First-principles data

crystal; space group; system; method; remark; volume [Å³ per atom]; experiment
TiIrCo2Si4; Pm; at 16 GPa; GGA-PBEsol; -; 11.5; -
AgSbSe₂; No. 156; under 6 GPa; GGA-PBEsol; -; 25.7; -
WMoSe₃Te; No. 156; -; rev-vdW-DF2; -; 21.7; -
Ge₃Si₃N₈; No. 174; -; PET-OMat-S (machine-learned potential); -; 11.6; -
MnRh; Pm-3m; -; GGA-PBE; -; 14.0; volume 14.20 Å³/atom (diffraction)
SnTe; No. 160; -; PET-OMAD-S (machine-learned potential); -; 31.0; SnTe (Fm-3m): volume 31.55 Å³/atom (diffraction)
Pb₂SnV₆O₁₈; No. 160; -; PBE+U; -; 13.2; -
TaNb₃Co₈; No. 115; -; GGA-PBE; -; 12.7; -
TaNb₆C₇; No. 166; under uniaxial strain of +3% in the [112̄0] direction; PET-MAD-S 1.6 (machine-learned potential); -; 11.4; -
ZrTi₃O₈; No. 115; under uniaxial strain of -3% in the [001] direction; GGA-PBE; -; 12.2; -
Ni3Sb; Pm-3m; -; SevenNet-0 (machine-learned potential); -; 12.9; Ni3Sb (Pmmn): volume 13.02 Å³/atom (diffraction)
Zr₂Ti₃N₅; No. 139; -1.5% (001) biaxial strain; RPBE; -; 10.7; -
AgCuS₂; No. 14; -1.2% (001) biaxial strain; GGA-PBE; -; 19.6; -
TiZr₃O₈; No. 139; under 6 GPa; GGA-PBE; -; 10.5; -
Ag₂SeS; No. 166; -; PBE+D3; -; 19.0; -
AsGa₂Al₃N₆; No. 8; -; GGA-PBEsol; doubtful: the cell's symmetry or starting geometry may have kept it from a lower structure; 11.5; -
Zn₂As₂O₇; No. 12; under uniaxial strain of +1% in the [010] direction; CHGNet 0.3.0 (machine-learned potential); -; 12.5; unstrained Zn2As2O7 (C2/c): volume 12.13 Å³/atom (240 K, diffraction)
zinc-blende GaN; No. 216; +0.8% (001) biaxial strain; MACE-MPA-0 (machine-learned potential); -; 11.8; unstrained GaN (P63mc): volume 11.52 Å³/atom (diffraction)
CrNiSe₂; No. 164; under 2.5 GPa; PET-OMat-S (machine-learned potential); -; 16.2; -
chalcopyrite AgAlSe₂; No. 122; under 1.5 GPa; GGA-PBEsol; -; 23.6; AgAlSe2 (I-42d) at ambient pressure: volume 23.83 Å³/atom (diffraction)
Ga₄Se₃S; No. 156; -; PET-OMAD-S+D3(BJ) (machine-learned potential); -; 22.2; -
ZnGeN₂; No. 160; -; r²SCAN; -; 11.5; ZnGeN2 (Pna21): volume 11.40 Å³/atom (diffraction)
Pt₂CoNiSi₄; No. 6; under 12 GPa; PET-OMat-S (machine-learned potential); -; 12.9; -
MoP; No. 194; under uniaxial strain of -3% in the [11̄00] direction; r²SCAN; -; 14.2; unstrained MoP (P-6m2): volume 14.35 Å³/atom (diffraction)